First-principles data

Compound & Symmetry & System & Method & Remark & Result & experiment \\
\hline
BaGa₂Ni₂ & I4/mmm & - & vdW-DF2 & - & mean density of states in a window of roughly ±0.2 eV centred on E_F 0.721 states/eV per atom & - \\
HfP₂Si₂Ta & P4mm & - & HSE & - & mean density of states in a window of roughly ±0.2 eV centred on E_F 0.167 states/eV per atom & - \\
Ga₂O₃ & R3̄ & - & r2SCAN+D3(BJ)-ATM & - & cell volume per atom 10.0 A^3/atom & Ga2O3 (C2/m): volume = 10.44 Å³/atom (273 K, diffraction) \\
Ra3SrCa2Se3Te3 & Cm & - & PET-MAD-S 1.6 (machine-learned potential) & - & cell volume per atom 37.0 A^3/atom & - \\
Li2CdSiSe2STe & Cm & - & HSE & doubtful: it includes the strain energy of another functional's geometry & mixing enthalpy with respect to Cm Li₂CdSiSe₃Te and Cm Li₂CdSiS₃Te -2.773 meV per atom & - \\
AuBi₂Ni & P3̄m1 & using the NiAuSn₂ cell parameters & r2SCAN+rVV10 & - & mean density of states in a window of roughly ±0.2 eV centred on E_F 0.384 states/eV per atom & - \\
Ti2Mo2C3 & C2/m & - & GGA-PBEsol & - & cell volume per atom 11.1 A^3/atom & - \\
As₂GaInMg₄N₈ & Pm & - & MACE-MPA-0 (machine-learned potential) & without LO-TO splitting & highest phonon wavenumber at q = 0 (without LO–TO splitting) 716 cm-1 & - \\
Cu₃Ga₂LaO₆ & C2/m & - & GGA-PBEsol & doubtful: it relaxed to a cell whose proportions differ from the given one's by over 8% & calculated energy gap 1.27 eV & - \\
Zr3BN & R32 & on the lattice of Zr3CN & LAK & - & mean density of states in a window of roughly ±0.2 eV centred on E_F 0.487 states/eV per atom & - \\
Nb₃Ta₄ & P6/mmm & - & HSE & without LO-TO splitting & highest phonon wavenumber at q = 0 (without LO–TO splitting) 323 cm-1 & - \\
CoO₂Se₂Sr₂Zn & P3m1 & -1.5% [112̄0] uniaxial strain & r²SCAN & not the ground state; without LO-TO splitting & highest phonon wavenumber at q = 0 (without LO–TO splitting) 631 cm-1 & - \\
CSi & Imm2 & P = 8 GPa & GFN1-xTB (tight binding) & without LO-TO splitting & highest phonon wavenumber at q = 0 (without LO–TO splitting) 882 cm-1 & CSi (3-layer polytype, F-43m) at ambient pressure: highest zone-centre phonon = 795 cm⁻¹ (Raman) \\
Br₆CdInRb & P312 & - & B3PW91 & - & calculated energy gap 4.16 eV & - \\
Li4Si2SeS5 & P1 & - & HSE & - & highest phonon frequency at q = 0 for the cell used in the calculation 597.3 cm-1; mixing enthalpy with respect to Cc Li₂SiSe₃ and Cc Li₂SiS₃ -3.887 meV per atom & - \\
SrAg4Sb2 & R-3m & - & OFR2 & - & mean density of states in a window of roughly ±0.2 eV centred on E_F 0.153 states/eV per atom & - \\